Computed values

As measured, AgBaAs (P63/mmc) has a volume of 27.32 Å³/atom (diffraction). Calculations on AgBaAs (P6₃/mmc) with LDA yield a cell volume per atom of 26 Å³/atom.

Measurements on unstrained PtS2 (P-3m1) find a volume of 18.26 Å³/atom (diffraction). Calculations on platinum(IV) sulfide (P-3m1) ((0001) biaxial strain, ε = -1%) with PBE+D3(BJ) yield a cell volume per atom of 17 Å³/atom.

With PET-OMat-S (machine-learned potential), we obtain for WRuO₅ (I4mm) a cell volume per atom of 18 Å³/atom.

Calculations on Sn₃La₂K₂O₁₀ (I4/mmm) with GGA-PBE yield a cell volume per atom of 15 Å³/atom.

With PET-OMat-S (machine-learned potential), we obtain for ordered Hf₀.₅Zr₀.₅O₂ (Pc) ((010) biaxial strain, ε = +2%) a cell volume per atom of 12 Å³/atom.

Experimentally, YInO3 (P63cm) has a volume of 13.86 Å³/atom (diffraction). With GGA-PBE, we obtain for YInO₃ (P3m1) a cell volume per atom of 13 Å³/atom.

Calculations on ordered Hf₀.₂₅Ti₀.₇₅O₂ (C222) (+0.75% [100] uniaxial strain) with GGA-PBEsol yield a cell volume per atom of 12 Å³/atom.

In the lab, Nb2O5 (C2/c) shows a volume of 11.91 Å³/atom (diffraction). With GGA-PBEsol, we obtain for niobia (Pbam) a cell volume per atom of 18 Å³/atom.

With PBE+D3(BJ), we obtain for BiCuSbCl (P3m1) a cell volume per atom of 29 Å³/atom.

Calculations on CdZnSeTe (Pmm2) (-2% [010] uniaxial strain) with GGA-PBEsol yield a cell volume per atom of 28 Å³/atom.

As measured, MnIr (P4/mmm) has a volume of 13.53 Å³/atom (diffraction). With PET-OMat-S (machine-learned potential), we obtain for MnIr (P4/mmm) a cell volume per atom of 13 Å³/atom.

Experimentally, PtGe (Pnma) has a volume of 16.14 Å³/atom (diffraction). With revTPSS, we obtain for platinum monogermanide (F-43m) a cell volume per atom of 21 Å³/atom.

Calculations on CSi₃ (P3m1) (+1.2% [0001] uniaxial strain) with Tersoff (force field) yield a cell volume per atom of 15 Å³/atom.

With GGA-PBE, we obtain for In₂CuLiSe₄ (I-4) ((001) biaxial strain, ε = -3.6%) a cell volume per atom of 25 Å³/atom.

With PET-MAD-S 1.6 (machine-learned potential), we obtain for WHfN₂ (Ama2) a cell volume per atom of 11 Å³/atom.

With PBE+D3(BJ), we obtain for SnMgO₂ (P4mm) a cell volume per atom of 17 Å³/atom.

With MACE-MPA-0 (machine-learned potential), we obtain for LuGaAl2O6 (R3) a cell volume per atom of 10 Å³/atom.

Calculations on Ni₅S₈ (C2/m) with MACE-MPA-0 (machine-learned potential) yield a cell volume per atom of 16 Å³/atom.

Calculations on CaZnPF (P-6m2) (at 6 GPa) with LDA yield a cell volume per atom of 20 Å³/atom.

Calculations on Cd2ZnN2 (I4/mmm) with GGA-PBEsol yield a cell volume per atom of 14 Å³/atom.

With GGA-PBEsol, we obtain for PdPtW (Imm2) ((001) biaxial strain, ε = -2.4%) a cell volume per atom of 14 Å³/atom.

With SevenNet-0 (machine-learned potential), we obtain for NiRu (R-3m) ((0001) biaxial strain, ε = +1%) a cell volume per atom of 13 Å³/atom.

Calculations on SnRuSr₂O₆ (P4/mmm) with MACE-MPA-0 (machine-learned potential) yield a cell volume per atom of 13 Å³/atom.

Experimentally, CuO (C2/c) has a volume of 9.85 Å³/atom (diffraction). With rev-vdW-DF2, we obtain for copper(II) oxide (P4/nmm) a cell volume per atom of 12 Å³/atom.

With GGA-PBE, we obtain for W₂CdMgO₈ (P2) a cell volume per atom of 12 Å³/atom.

Calculations on RuFeCr₂N (P4/mmm) (at 4.5 gigapascals) with GGA-PBEsol yield a cell volume per atom of 10 Å³/atom.

With MACE-MPA-0 (machine-learned potential), we obtain for NiPdCoMn (Pmm2) ((100) biaxial strain, ε = +1.5%) a cell volume per atom of 13 Å³/atom.

Calculations on SnZnCu₂O₄ (P4mm) (at 1.5 gigapascals) with r2SCAN+D3(BJ) yield a cell volume per atom of 13 Å³/atom.

Calculations on ordered Si₀.₅Ge₀.₂₅Sn₀.₂₅ (P3m1) with GGA-PBE yield a cell volume per atom of 25 Å³/atom.

Calculations on Al₂TiLa₃O₉ (P4/mmm) ((001) biaxial strain, ε = +1%) with PET-OMat-S (machine-learned potential) yield a cell volume per atom of 12 Å³/atom.

Calculations on WSeTe (P-6m2) ((0001) biaxial strain, ε = +1%) with rev-vdW-DF2 yield a cell volume per atom of 23 Å³/atom.

Calculations on Al₂BP₃ (P3m1) with GGA-PBEsol yield a cell volume per atom of 17 Å³/atom.